Simulation summary

r²SCAN predicts that tetragonal C4Mo3Nb3 [#99] (at p = 5 GPa) has a volumetric change of -1.758 %.

GGA-PBE gives ScZnInO4 [R3m] (+2% biaxial strain in the (0001) plane) a volume of 13.4 Å^3/atom.

HSE predicts that trigonal CSi [#156] has a calculated lowest direct bandgap of 3.942 eV. As measured, CSi (cubic, F-43m) has a smallest direct gap of 6.0 eV (300 K).

LDA gives monoclinic BaO6PbZr2 [#8] an average electron effective mass of 0.67 m_0.

GGA-PBEsol gives trigonal N2NbTa [#156] (at p = 5 GPa) a density of states N(E) averaged over approximately EF ± 0.4 eV of 0.300 states/eV per atom.

PBE+D3 gives trigonal Se [P3221] (-3.6% biaxial strain in the (10-10) plane, other dimensions held) a calculated lowest direct bandgap of 0.782 eV. Measurements on unstrained Se (P3221) find a smallest direct gap of 1.95 eV (at an unstated temperature).

r²SCAN predicts that Na2VWO6 [Pnn2] has a largest single-site spin moment (m_max) of 0.980 Bohr magnetons.

r²SCAN predicts that monoclinic AgAl2Cu [#10] (biaxially strained by -1.2% in the (001) plane) has a volume of 14.8 Å^3/atom.

GGA-PBE predicts that rutile O2Ti has an isotropic shear modulus μ (Hill approximation) of 109.1 GPa, a Young's modulus (Voigt–Reuss–Hill average) of 278.4 GPa, an elastic stiffness coefficient c11 of 258.2 GPa, an elastic stiffness coefficient c12 of 169.4 GPa and an elastic stiffness coefficient c13 of 147.1 GPa. Experimentally, O2Ti (P42/mnm) has a shear modulus of 112.4 GPa (rutile, ultrasonic), a Young's modulus of 282 GPa (rutile, polycrystal, 298 K), a C11 of 269 GPa, a C12 of 180 GPa (rutile, single crystal) and a C13 of 146.6 GPa (rutile, single crystal).

MACE-MPA-0 (machine-learned potential) predicts that hexagonal Ir2Si [#194] (at p = 10 GPa) (remark: without LO-TO splitting) has a highest Γ-point phonon frequency of 351 cm-1.

GGA-PBEsol predicts that cubic AgGaPtZn [#216] has a density of states N(E) averaged over approximately EF ± 0.2 eV of 0.322 states/eV per atom and a Fermi-surface average of vF of 10.17 10⁵ m/s.

GGA-PBEsol predicts that rhombohedral MgSe2Zn [#160] (uniaxially strained by -1.5% along [0001]) has an average strain perpendicular to the loading direction of 0.430 %.